Simulation summary

Within hybrid DFT (HSE06), RbYIn2Br6 in R3 (+0.8% biaxial strain in the (10-10) plane) is found to have a calculated E_g (direct) of 4.224 eV. Rb2Ga2PbSn in P4mm was studied in MACE-MPA-0 (machine-learned potential), where its bulk modulus B_0 equals 14 GPa. A freestanding sheet of cadmium(II) iodide was studied in hybrid DFT (HSE06), where its calculated bandgap energy equals 3.5 eV. orthorhombic La2YBiTe2 in #44 (uniaxial [001] strain of -2.4%) was studied in DFT (PBEsol), where its calculated bandgap energy equals 0.0 eV. monoclinic PtCu2 in #12 (at 16 gigapascals) was studied in CHGNet 0.3.0 (machine-learned potential), where its average volume per atom equals 12 Å³/atom. rhombohedral KMnBr6 in #148 was studied in DFT (r2SCAN), where its crystallographic density D_x equals 3.670 g/cc, its average nearest-neighbor distance ⟨d_NN⟩ equals 2.561 Å, its lattice parameter a equals 6.981 Å and its ⟨d_NN⟩ (Mn site, 6-fold coordination) equals 2.432 Å. Within hybrid DFT (HSE06), tetragonal Dy2S2Te in #139 (in the Ce2S2Te lattice) is found to have a maximum local spin moment of 4.929 μB. Within DFT (r2SCAN), orthorhombic Ga5N2P2As in #44 (uniaxial [010] strain of +2%) is found to have a conduction-band effective mass of 0.11 m_0. Within DFT (r2SCAN), tetragonal Cu2ZnTiSe4 in #121 is found to have an E_form of -0.7 eV atom⁻¹. In the lab, SrC2 (C2/c) shows a volume of 19.25 Å³/atom (diffraction). monoclinic strontium dicarbide was studied in hybrid DFT (HSE06), where its average volume per atom equals 19 Å³/atom. orthorhombic RhAu4 in #71 was studied in SevenNet-l3i5 (machine-learned potential), where its E_form equals 0.1 eV atom⁻¹. As measured, C10H16N2O8Pd (P1) has a = 4.886, b = 5.16, c = 13.365 Å (single crystal, 200 K, single-crystal X-ray diffraction, on the paper's own axes). triclinic C10H16N2O8Pd in #1 (at 1.5 gigapascals) was studied in rVV10, where its lattice parameter a equals 4.724 Å, its lattice parameter b equals 5.042 Å, its unit cell dimension c equals 13.21 Å, its crystallographic density D_x equals 2.223 g/cc, its average nearest-neighbor distance ⟨d_NN⟩ equals 1.148 Å and its minimum first-shell coordination distance d_min of C equals 1.095 Å. orthorhombic ScNiC2 in #38 was studied in hybrid DFT (HSE06) (remark: doubtful: it includes the strain energy of another functional's geometry), where its E_form equals -0.4 eV atom⁻¹. hexagonal CeCo2Al3 in #191 was studied in DFT (r2SCAN) (remark: doubtful), where its net spin moment equals 0.2 μB/atom. tetragonal Cr8Co in #139 (uniaxial [100] strain of -1.2%) was studied in MEAM (force field), where its strain energy equals 1.227 meV per atom and its uniaxial stress (+ tensile, − compressive) equals -2.817 GPa. Within DFT (r2SCAN), cubic FeIr2Ga in #225 (at 6 gigapascals) (remark: doubtful) is found to have a Hill-averaged shear modulus G_H of 87.96 GPa, a Hill-averaged Young's modulus of 238.9 GPa, an elastic constant C11 of 338.4 GPa, a Poisson's ratio from the Hill-averaged bulk and shear moduli of 0.358, a polycrystalline longitudinal elastic wave velocity v_l of 5.021 km/s and a shear sound speed (polycrystalline) of 2.360 km/s. orthorhombic Ba2HfOS3 in #71 (-1% equibiaxial strain in (001)) was studied in GW (G0W0 from r²SCAN), where its calculated E_g (direct) equals 3.026 eV. monoclinic C6H8Cl2N2Ni in #13 was studied in r²SCAN+rVV10 (remark: doubtful), where its harmonic average of the effective mass of holes over crystal directions equals 2.514 m_0. triclinic C12H18Cd2Cl4N6Se2 in #2 was studied in PET-OMAD-S+D3(BJ) (machine-learned potential), where its lowest zone-center optical phonon frequency (negative if imaginary) equals 23.91 cm-1. hexagonal LuIrAl in #189 was studied in DFT (r2SCAN), where its elastic constant C33 equals 181.1 GPa, its elastic constant C44 equals 56.06 GPa, its Poisson's ratio from the Hill-averaged bulk and shear moduli equals 0.363, its polycrystalline longitudinal elastic wave velocity v_l equals 4.035 km/s, its shear sound speed (polycrystalline) equals 1.872 km/s and its θ_D from the mean sound velocity equals 238.4 K. orthorhombic beryllium silicon nitride (uniaxial [010] strain of -1.6%) was studied in DFT (PBEsol), where its static dielectric constant κ equals 9. Within BEEF-vdW, tetragonal BaAgZn6 in #123 is found to have a calculated bandgap energy of 0.0 eV. cubic TiRuAl2 in #216 (+2.25% equibiaxial strain in (111)) was studied in hybrid DFT (HSE06), where its average volume per atom equals 15 Å³/atom. Within DFT-LDA, cubic Sb2Ga2PAs3 in #216 is found to have a calculated bandgap energy of 0.0 eV.